* SnCo₃Ti₃Si₂ [P-62m, no. 189]: MACE-MPA-0 (machine-learned potential) Hill-averaged shear modulus GH 68.13 GPa, Hill Young's modulus EH 179.1 GPa, second-order elastic constant C11 218.2 GPa, second-order elastic constant C12 101.6 GPa, second-order elastic constant C13 142.6 GPa, second-order elastic constant C33 270.5 GPa
* w-boron nitride, -2.25% equibiaxial strain in (0001): PBE average volume per atom 5.7 Å^3/atom; vs lab value: unstrained BN (F-43m): volume = 5.91 Å³/atom (diffraction)
* ordered Sn₁.₅Ge₀.₅SiN₄ [C2, no. 5]: WC calculated direct gap Eg,dir 0.951 eV
* ordered ScIn₀.₅Ga₀.₅O₃ [R3, no. 146], -2.25% equibiaxial strain in (10-10): PBE electron effective mass 0.44 mₑ